Simulation summary

HSE06@PBE gives a (001) slab of BC8 carbon (6.7 Å thick hydrogen-passivated film) a calculated band gap of 3.38 eV. As measured, bulk C (diamond, Fd-3m) has a band gap of 5.5 eV (bulk).
PBE gives a (001) film of Fe (about 9 Å thick, with Cu for the outermost Fe) an average nearest-neighbor distance of 2.460 Å, a distance between the outermost atomic planes of 7.686 Å and a substituent–host nearest-neighbor distance in the film of 2.563 Å.
PW91 predicts that La2NiS4 (I4/mmm) has a density of states within about 0.2 eV of the Fermi energy of 0.670 states/eV per atom, a spin polarization P close to the Fermi level of -50.21 % and a maximum atom-resolved spin moment of 0.653 μB.
PBE+D3(BJ) gives an atomically thin sheet of ordered SnS1.5Se0.5 (Cm, No. 8) (2 ML) (remark: doubtful) a VBM depth below vacuum of 6.12 eV.
AM05 predicts that a B_C center (site 5 of 5) in TaSi4C5 (R3m, No. 160) (20% B substitution) has a density of states within about 0.4 eV of the Fermi energy of 0.283 states/eV per atom.
PBE gives the (100) surface of C54 TiSi2 (Fddd) (5.9 Å film) an electron work function of 3.77 eV. In the lab, TiSi2 (Fddd) shows a work function of 4 eV (approximate mid-value of reported values).
PBEsol gives Cd2P3I (C2/c, No. 15) a minimum interatomic distance of 2.190 Å.
PBEsol predicts that Mg3MnZn2O6 (P3m1) (remark: not the ground state) has a density of states within about 0.4 eV of the Fermi energy of 0.044 states/eV per atom, a spin polarization P close to the Fermi level of 61.33 % and a maximum atom-resolved spin moment of 3.813 μB.
HSE03 predicts that a (110) slab of chalcopyrite copper indium diselenide (I-42d, No. 122) (10.2 Å slab) has a VBM depth below vacuum of 5.52 eV. Experimentally, CuInSe2 (I-42d) has an ionisation energy of 5.65 eV (single crystal, (011) face, photoelectron spectroscopy).
PBE predicts that a (010) slab of BiSb3Se2Te4 (Cm, No. 8) (6.3 Å slab) has an average nearest-neighbor distance of 2.788 Å, a height difference between the highest and lowest nuclei in the film of 5.572 Å and a minimum interatomic distance of 2.597 Å.
HSE06@PBE gives a N_O center (site 3 of 8) in silicon dioxide (C2, No. 5) (6.25% N substitution) a calculated largest eigenvalue gap in the neighborhood of the Fermi level of 3.584 eV, a calculated E_LUMO − E_HOMO of 2.892 eV, a net μ_spin per cell of 1 μB and a maximum atom-resolved spin moment of 0.284 μB. In the lab, undoped SiO2 (amorphous, fused silica) shows a band gap of 9.0 eV (298 K).
MACE-MPA-0 (machine-learned potential) gives the (010) surface of PdSe2 (Pa-3) (9.4 Å film) an E_surf of 0.19 J m⁻².
MS2 predicts that a (110) slab of niobium phosphide (I4_1md, No. 109) (7.1 Å slab) has an electron work function of 3.89 eV.
PBEsol gives a (001) slab of α-cristobalite-like carbon dioxide (P4_12_12, No. 92) (7.0 Å slab) an average nearest-neighbor distance of 1.322 Å, a height difference between the highest and lowest nuclei in the film of 7.008 Å and a minimum interatomic distance of 1.186 Å.
PBEsol gives a Si_Ga center in GaInO3 (R32, No. 155) (1 in every 8 substituted) a unit cell dimension a of 5.287 Å, a lattice parameter c of 13.87 Å, a mean dopant–neighbour distance over the 6 closest atoms of 1.853 Å and a relative variation of the volume per atom of -0.178 %.
LDA gives Sc2AlN3 (Cmcm) a calculated E_g^dir of 0.452 eV.